Computed values

PET-MAD-S 1.6 (machine-learned potential) run on HgHfF6 (R-3, rhombohedral) (remark: doubtful: it relaxed to a cell whose proportions differ from the given one's by over 8%) finished: lowest zone-center optical phonon frequency (negative if imaginary) = 70.80 cm-1
GGA-PBEsol run on Mg2GeO4 (Fd-3m), +2% biaxial strain in the (001) plane finished: lowest zone-center optical phonon frequency (negative if imaginary) = 181.3 cm-1, average high-frequency dielectric constant = 3.480, polarization-averaged long-wavelength refractive index = 1.866, optical birefringence (extraordinary minus ordinary) = -0.019; vs experiment: unstrained Mg2GeO4 (Fd-3m): refractive index 1.769 (powder, at 589 nm, grain immersion in white light)
r²SCAN run on 3R-CuAlO2, (10-10) in-plane biaxial strain of +1% finished: a-axis length = 2.839 angstrom, c-axis lattice parameter = 17.14 angstrom, mass per unit volume = 5.063 g/cc, ⟨dNN⟩ = 1.889 angstrom, distance from oxygen to the closest atom in its first coordination shell = 1.885 angstrom, longest O bond length in the first coordination shell = 1.916 angstrom; vs experiment: unstrained CuAlO2 (delafossite, R-3m): a = 2.854, c = 16.926 Å (single crystal, hexagonal setting, single-crystal X-ray diffraction), density 5.06 g/cm³
MACE-MPA-0 (machine-learned potential) run on BaGa2As2 (R-3m, rhombohedral) finished: ΔHf = -0.62 eV/atom
r²SCAN run on Pd5InSe (P4/mmm) finished: volume = 16.5 Å^3/atom
r²SCAN run on SnGe4Si (P3m1, trigonal) (remark: without LO-TO splitting) finished: highest phonon wavenumber at q = 0 (without LO–TO splitting) = 391 cm-1
DD-PBE0 run on NaC (P-62m, hexagonal) finished: calculated minimum vertical band gap = 6.243 eV
HSE run on Hf2ZrCN2 (P3m1, trigonal) (remark: without LO-TO splitting) finished: highest phonon wavenumber at q = 0 (without LO–TO splitting) = 614 cm-1
HSE run on AgRbBi2S4 (C2, monoclinic) finished: calculated minimum vertical band gap = 2.007 eV
r²SCAN+rVV10 run on YNi2Si2 (I4/mmm) finished: ΔHf = -0.89 eV/atom
r²SCAN run on Si4C3Ge (P-43m, cubic), (001) in-plane biaxial strain of -3% (remark: doubtful: the k-mesh, or the interpolation on it, may be too coarse) finished: electronic density of states near the Fermi level (within about 0.2 eV) = 0.129 states/eV per atom
HSE run on In2AlGaP3As (Cm), -0.5% biaxial strain in the (010) plane finished: calculated band gap Eg = 1.83 eV
mBEEF run on fluorite-type SrCl2 (Fm-3m) finished: volume = 29.4 Å^3/atom; vs experiment: volume 28.23 Å³/atom (diffraction)
PET-MAD-S 1.6 (machine-learned potential) run on Ra2HgSeO6 (Fm-3m, cubic) finished: volume = 15.0 Å^3/atom
GGA-PBEsol run on Ga2Al2PAs3 (Fmm2, orthorhombic), (001) in-plane biaxial strain of +0.75% (remark: without LO-TO splitting) finished: highest phonon wavenumber at q = 0 (without LO–TO splitting) = 408 cm-1
HSE run on SrCuAsF (P4/nmm, tetragonal) finished: lowest zone-center optical phonon frequency (negative if imaginary) = 63.06 cm-1
GGA-PBEsol run on CsKO2Cl (Cm, monoclinic) finished: electronic density of states near the Fermi level (within about 0.2 eV) = 1.759 states/eV per atom, isotropic shear modulus μ (Hill approximation) = 6.74 GPa, isotropic Young's modulus in the Voigt–Reuss–Hill (VRH) scheme = 17.94 GPa, ν_VRH = 0.332, longitudinal sound speed in the polycrystalline material = 2.985 km s⁻¹, transverse sound velocity vt of the polycrystalline aggregate = 1.498 km s⁻¹
r²SCAN+rVV10 run on PtSSe (P3m1) (remark: doubtful: the gap is so narrow that the bands may be crossed or inverted) finished: calculated minimum vertical band gap = 0.633 eV
SCAN run on Be2Ge2BiSb3 (C2, monoclinic), lattice fixed to that of Be2Si2BiSb3 finished: electronic density of states near the Fermi level (within about 0.2 eV) = 0.024 states/eV per atom
GGA-PBEsol run on Zr3FeO (Pm-3m, cubic) (remark: not the ground state; without LO-TO splitting) finished: highest phonon wavenumber at q = 0 (without LO–TO splitting) = 571 cm-1
PET-OMAD-S (machine-learned potential) run on Sn6PbSi3 (R3m, rhombohedral) finished: ΔHf = 0.20 eV/atom
DFT-LDA run on Ru2CuAl (P4/mmm, tetragonal) finished: electronic density of states near the Fermi level (within about 0.2 eV) = 0.796 states/eV per atom, ⟨vF⟩ = 3.961 10⁵ m/s, isotropic shear modulus μ (Hill approximation) = 111.6 GPa, isotropic Young's modulus in the Voigt–Reuss–Hill (VRH) scheme = 291.0 GPa, elastic stiffness c11 = 448.4 GPa, elastic stiffness c12 = 83.20 GPa
GGA-PBEsol run on Mo2Si (I4/mcm, tetragonal), +1.8% shear deformation between [100] and [001] finished: lowest zone-center optical phonon frequency (negative if imaginary) = 141.4 cm-1
GGA-PBEsol run on Ti4C2PSe (P-6m2, hexagonal) finished: lowest zone-center optical phonon frequency (negative if imaginary) = 151.5 cm-1, phonon-limited in-plane resistivity ρab at 300 K = 21.46 μΩ·cm, phonon-induced electrical resistivity in the c direction at 300 K = 41.24 μΩ·cm, λ = 0.288, electron MFP at 300 K = 7.072 nm
GGA-PBEsol run on Rb2NaZnF6 (Fm-3m, cubic) finished: isotropic shear modulus μ (Hill approximation) = 21.26 GPa, isotropic Young's modulus in the Voigt–Reuss–Hill (VRH) scheme = 54.76 GPa, ν_VRH = 0.288, longitudinal sound speed in the polycrystalline material = 4.155 km s⁻¹, transverse sound velocity vt of the polycrystalline aggregate = 2.268 km s⁻¹, Debye characteristic temperature from elastic data = 305.4 K
DD-RSH-CAM run on BaSrTe2 (R3m) finished: calculated minimum vertical band gap = 3.370 eV
HSE run on In2ScAl2N5 (R3m, rhombohedral), lattice fixed to that of In2GaAl2N5 finished: calculated band gap Eg = 2.37 eV
HSE run on HfPd2Si (P6_3/mmc, hexagonal), lattice fixed to that of HfPd2Al finished: electronic density of states near the Fermi level (within about 0.2 eV) = 0.476 states/eV per atom
PET-OMAD-S (machine-learned potential) run on Ti2ZnGe3 (Amm2, orthorhombic) finished: ΔHf = -0.47 eV/atom
GGA-PBEsol run on HfMo3Zr2C2N4 (Amm2, orthorhombic) finished: ΔHf = -0.81 eV/atom
DFT-LDA run on Cd2Zn2S3Se (Cmm2) finished: ΔHf = -0.73 eV/atom
r²SCAN+rVV10 run on tetragonal SrMoO4, +4.5% equibiaxial strain in (100), other strain components zero finished: calculated band gap Eg = 4.14 eV